Simulation summary

Q: What does r2SCAN+rVV10, against HSE06's band edges give for a Hᵢ center in orthorhombic CdBrCl [Pna2₁]?
A: The defect's acceptor level, above the valence-band top is 3.21 eV.

Q: What does r2SCAN+rVV10 give for Cd2OCl2 [P-3m1]?
A: The volume is 19.1 Å³/atom.

Q: What does PBE give for Zr3In [Pm-3m]?
A: The density is 7.22 g/cm³, the energy above competing phases is -60 meV/atom, the cohesive energy is 5.48 eV/atom and the states at Fermi level is 0.72 per eV per atom.

Q: What does r²SCAN give for orthorhombic CaCoGe [Pnma]?
A: The largest atomic moment is 1.67 μB, the magnetisation is 0.00 T, the size of the spin polarisation at Fermi level is 0.0 % and the lead of parallel spins over the best other order is -82.6 meV per magnetic atom.

Task: estimate the DFT code (PBEsol) result for AlN: AlN with 3 H added, in charge state +1, structure 9217a6.
Answer: energy from the start -0.30 eV

Q: What does r2SCAN+D4 give for the (0001) surface of Zn2SbI [P-3m1]?
A: The surface energy is 0.08 J/m2.

Q: What does PBEsol give for 7 µm of 2H-Al2GaInN4, doped to 2e15 cm⁻³?
A: The energy above the binaries is 67.5 meV per atom.

In the lab, NaInO2 (R-3m) shows a band gap of 3.85 eV (powder, diffuse reflectance).
Q: What does r²SCAN give for rhombohedral NaInO₂ [R3̄m]?
A: The calculated band gap is 2.69 eV.

Q: What does r²SCAN give for monoclinic Nb₃Ru₂CuSn₃ [Cc]?
A: The net moment is 0.00 μB/atom.

Task: estimate the r2SCAN+rVV10 result for rhombohedral NaSnBr₃ [R3̄].
Answer: net moment 0.00 μB/atom

As measured, AlBO3 (R-3c) has a volume of 7.91 Å³/atom (diffraction).
Task: estimate the r²SCAN result for monoclinic AlBO₃ [P2₁/c].
Answer: volume 7.7 Å³/atom

Task: estimate the HSE06, with the vacuum from r2SCAN+rVV10 result for a rhombohedral TlGaF₆(011̄2) slab [R3̄].
Answer: ionisation energy by HSE06 12.06 eV and electron affinity by HSE06 7.31 eV

Task: estimate the r²SCAN result for trigonal W₂CO₂ [P3m1].
Answer: energy of formation -1.27 eV/atom

Q: What does HSE06 give for cubic perovskite CsCaCl3 [Pm-3m]?
A: The calculated least direct gap is 6.98 eV.

Experimentally, GaF3 (R-3c) has a volume of 11.77 Å³/atom (293 K, diffraction).
Task: estimate the r²SCAN result for alpha-GaF₃.
Answer: volume 11.5 Å³/atom

Q: What does VASP (PBEsol with hybrid band edges) give for WSe2 with 30% WS2, doped with 10^19.7 cm⁻³ Ta, grown at 600 °C with anion share 0.7 (remark: in holes, at the solubility limit)?
A: The log10 of the doping limit per cm³ is 19.74.

Task: estimate the r2SCAN+rVV10 result for the (001) surface of BaRu2Sb2 [I4/mmm].
Answer: work function 1.68 eV

Q: What does r²SCAN give for an orthorhombic Y₃Rh₂Cu₂Zn₄(001) slab [Immm] (remark: on (001), nearest to Cu)?
A: The energy of CH4's fragments side by side in r2SCAN is 0.09 eV.

Task: estimate the VASP (HSE06 single points, Freysoldt) result for three-coordinated O vacancy next to the Al dopant in the HfO₂ layer of a HfO₂ (4 nm)/SiO₂ (3 nm) stack.
Answer: binding energy 1.26 eV, memory window 3.75 V, log10 of the retention time in s 3.49 and log10 of the erase time in s -3.19

Q: What does our DFT code (PBEsol) give for Si: silicon with 1 B and 3 N added, and 3 Si removed, structure acd7cf?
A: The energy from the start is -0.63 eV.

Q: What does r2SCAN+rVV10 give for TlYO2Br2 [Immm]?
A: The net moment is 0.00 μB/atom.

Task: estimate the r²SCAN result for RaBaH4 [Pmc21].
Answer: energy of formation -0.58 eV/atom

Q: What does r2SCAN+rVV10 give for the (111) surface of CsCu(OH)2 [P21/c]?
A: The surface energy is 0.28 J/m2.

Q: What does r²SCAN give for rhombohedral BaNi₂Zn [R3̄m]?
A: The density is 6.44 g/cm³, the energy above competing phases is -6 meV/atom, the cohesive energy is 3.35 eV/atom and the states at Fermi level is 0.64 per eV per atom.